NbOBr3 [C2/m] by rVV10 → volume 24.8 Å³ per atom
defect chalcopyrite CdAl2S4 [I-4], -1.2% biaxial strain in the (110) plane by DFT-r2SCAN → volume 22.3 Å³ per atom [expt.: unstrained CdAl2S4 (I-4): volume = 22.82 Å³/atom (diffraction)]
ordered GaTe₀.₂₅Se₀.₂₅S₀.₅ [#156], biaxial ε∥ = -0.8%, (0001) plane by PBE+D3(BJ) → volume 24.0 Å³ per atom
AlRuCe₂O₆ [#123] by MACE-MPA-0 (machine-learned potential) → volume 11.6 Å³ per atom
Eu₃AsBr₃ [#214] by PBE+U → volume 35.8 Å³ per atom
InScO₃ [#194], biaxial ε∥ = -3%, (101̄0) plane by CHGNet 0.3.0 (machine-learned potential) → volume 12.9 Å³ per atom
Cu₃Ni [#166], biaxial ε∥ = +0.5%, (0001) plane by DFT (LDA) → volume 10.6 Å³ per atom
In₂GaAs₃ [#156] by DFT-PBEsol → volume 26.4 Å³ per atom
ordered Hf₀.₅Zr₀.₅Ta₁.₅Nb₀.₅C₃ [#8], +2.25% uniaxial deformation along [001] by DFT-PBEsol → volume 11.6 Å³ per atom
WMo3N4 [P3m1], +1.6% biaxial strain in the (0001) plane by PET-OMat-S (machine-learned potential) → volume 10.4 Å³ per atom
VMoC2 [P4/mmm], +1.5% biaxial strain in the (110) plane by PET-OMAD-S (machine-learned potential) → volume 9.7 Å³ per atom
TiMnO₄ [#65] by CHGNet 0.3.0 (machine-learned potential) → volume 10.3 Å³ per atom
NbTiBa₂O₆ [#123] by DFT-PBE → volume 13.6 Å³ per atom
Cu2InAlO4 [P-3m1], -0.8% biaxial strain in the (0001) plane by DFT-PBEsol → volume 11.6 Å³ per atom
ordered Mg₀.₂Hg₀.₄Zn₀.₄O [#12] by DFT-PBE → volume 12.2 Å³ per atom
ordered Cu₂Cd₀.₅Zn₀.₅SnS₄ [#111], biaxial ε∥ = +1%, (001) plane by PET-MAD-S 1.6 (machine-learned potential) → volume 20.7 Å³ per atom